MACE-MPA-0 (machine-learned potential) predicts that NiO (Fm3̄m) (ε_biax = -1.6% in the (110) plane) (remark: not the ground state) has an average volume per atom of 9.4 A^3/atom. In experiments on unstrained NiO (Fm-3m), the volume is 9.12 Å³/atom (diffraction).
DFT-PBEsol gives ordered Sc₀.₅In₀.₅N (R3̄m) (remark: without LO-TO splitting) a highest Γ-point phonon frequency of 580 cm-1.
DFT-PBEsol gives B4 MgO a bulk elastic modulus of 114 GPa. As measured, MgO (cubic, Fm-3m) has a bulk modulus of 160 GPa.
revPBE gives NiCuAl2 (P4/mmm) (+1% biaxial strain in the (001) plane) a DOS within ~0.2 eV of E_F of 0.252 states/eV per atom.
BLYP+U predicts that FeBa₂TeO₆ (P4/mmm) (ordered, space group P4/mmm, 67% unlike pairs) has a total magnetic moment per atom of 0.44 μ_B/atom.
DFT-PBE predicts that Ti₂SnCaO₆ (P4/mmm) has a polycrystalline shear modulus in the Voigt-Reuss-Hill approximation of 93.49 GPa, a modulus of elasticity (Hill average) of 237.9 GPa, a second-order elastic constant C11 of 308.1 GPa, a second-order elastic constant C12 of 108.1 GPa and a second-order elastic constant C13 of 107.8 GPa.
DFT (LDA) gives MgPbO2 (P4mm) (remark: doubtful: it includes the strain energy of another functional's geometry) a formation energy of -1.90 eV/atom.
CHGNet 0.3.0 (machine-learned potential) predicts that TiGeSi (F222) has an average volume per atom of 15.2 A^3/atom.